DFT results

According to r²SCAN+rVV10, Li2MgZnN2 [R3m] has an atomic volume of 9.8 Å^3/atom.

According to DFT (r2SCAN), In$_{3}$AsSe$_{3}$ [R3m, No. 160] has an atomic volume of 29.2 Å^3/atom.

At the DFT (r2SCAN) level, In3AsTe2Br2 [P3m1] shows an atomic volume of 35.7 Å^3/atom.

According to DFT (r2SCAN), AgTaS$_{3}$ [Cmcm, No. 63] has an atomic volume of 18.6 Å^3/atom. In the lab, it shows a volume of 18.39 Å³/atom (diffraction).

According to DFT (r2SCAN), Ca$_{2}$GaSiC$_{6}$ [P$\bar{6}$m2, No. 187] has an atomic volume of 13.7 Å^3/atom.

At the r²SCAN+rVV10 level, Ba$_{2}$AuInO$_{5}$ [P4/mmm, No. 123] shows an atomic volume of 15.7 Å^3/atom.

At the r²SCAN+rVV10 level, CsScBrCl$_{2}$ [Cmcm, No. 63] shows an atomic volume of 29.2 Å^3/atom.

According to DFT (r2SCAN), Na$_{2}$S$_{2}$ (sodium disulphide) [Cmce, No. 64] has an atomic volume of 22.5 Å^3/atom. In experiments on Na2S2 (R-3m), the volume is 26.23 Å³/atom (diffraction).

According to DFT (r2SCAN), NaPS3 [R3c] has an atomic volume of 25.9 Å^3/atom.

At the DFT (r2SCAN) level, KNi$_{2}$S$_{3}$ [R$\bar{3}$m, No. 166] shows an atomic volume of 20.2 Å^3/atom.

According to DFT (r2SCAN), Ag$_{3}$SI (silver sulfoiodide) [R3, No. 146] has an atomic volume of 23.6 Å^3/atom. When it is measured, the volume is 23.06 Å³/atom (diffraction).

According to DFT (r2SCAN), KTlC$_{4}$ [P$\bar{3}$m1, No. 164] has an atomic volume of 19.1 Å^3/atom.